Calculated properties

Our DFT code (r2SCAN) gives the Hf3Si5–Si junction (Al fraction 1/3 in atomic layer 2, doping density N = 3 × 10²⁰ cm⁻³) a Schottky barrier height for electrons of 0.199 eV, a depth of the Fermi energy within the bands of the slab itself of 0.00 eV and a decimal logarithm of the specific contact resistivity ρ_c on the p-doped semiconductor of -8.42 Ω cm².
VASP (RPBE) gives Cu(111) with a lattice strain of −1% (165 °C, 10000 Pa) a lowest exchange energy E_ex with the second layer of 0.00 eV, an activation energy for O + H of 1.04 eV, a forward activation energy of the OH + H step of 0.84 eV and a log10 of the cleaning time in s of 0.20.
r2SCAN gives defect chalcopyrite ZnGa2S4 (I-4) a net magnetization of 0.00 μB/atom.
r2SCAN+rVV10 predicts that Pt2PdRb2S4 (Fmmm, No. 69) has a crystallographic density D_x of 6.01 g cm⁻³, an energy relative to competing phases of 5 meV/atom and a cohesion energy of 4.25 eV per atom.
r2SCAN+rVV10 gives the (103) surface of CsPd2Sb2 (I4/mmm) (remark: perhaps lowered by a distortion) a surface energy per unit area of 0.43 J m⁻².
VASP (PBEsol with hybrid band edges) predicts that Ge, doped with 10^20 cm⁻³ Ga, grown at 650 °C (remark: in holes, at the solubility limit) has a log10 of the doping limit in cm⁻³ of 20.44.
r2SCAN predicts that CaScGe (I4/mmm) has a crystallographic density D_x of 3.54 g cm⁻³, an energy relative to competing phases of 48 meV/atom, a cohesion energy of 4.06 eV per atom and a density of states at the Fermi level of 0.39 per eV per atom.
r2SCAN predicts that NiSrSi3 (I4mm, No. 107) has a cell volume per atom of 17.0 Å³ per atom.
PBEsol ΔSCF, scaled to measurement predicts that Ca2(BF4)F3 (C2/m) has a first 4f-to-5d absorption energy E_abs of Ce(III) of 4.15 eV and a Ce³⁺ 5d → 4f emission band position of 3.93 eV.
r2SCAN gives Au2Ac3Si2 (C2/m, No. 12) a net magnetization of 0.00 μB/atom.
r2SCAN+rVV10 gives Mg3PN (Pnma, No. 62) a net magnetization of 0.00 μB/atom.
When InTi2N (P63/mmc) is measured, the density is 6.54 g/cm³ (hexagonal, X-ray density). r2SCAN predicts that InTi2N (P63/mmc, No. 194) has a crystallographic density D_x of 6.52 g cm⁻³, an energy relative to competing phases of -52 meV/atom, a cohesion energy of 5.35 eV per atom and a density of states at the Fermi level of 0.56 per eV per atom.
r2SCAN gives ThVN3 (R3c) a calculated E_g (direct) of 1.47 eV.
PBE gives Ce3Ta2Si3 (P63/mcm) a cell volume per atom of 20.3 Å³ per atom.
r2SCAN predicts that Tl2PtF6 (P-3m1) has an area-averaged γ of the equilibrium crystal shape (ECS) of 0.17 J m⁻², a surface area fraction of the dominant form on the equilibrium crystal shape of 43 %, an ECS flatness of 1.4, an elongation of the equilibrium crystal habit of 1, a Wulff shape sphericity Ψ of 0.89 and an energy of formation of a 5 nm nanocrystal of -1.835 eV per atom.
HSE06 gives gallium antimonate (GaSbO4) (Cmmm, No. 65) a calculated E_g (direct) of 2.68 eV.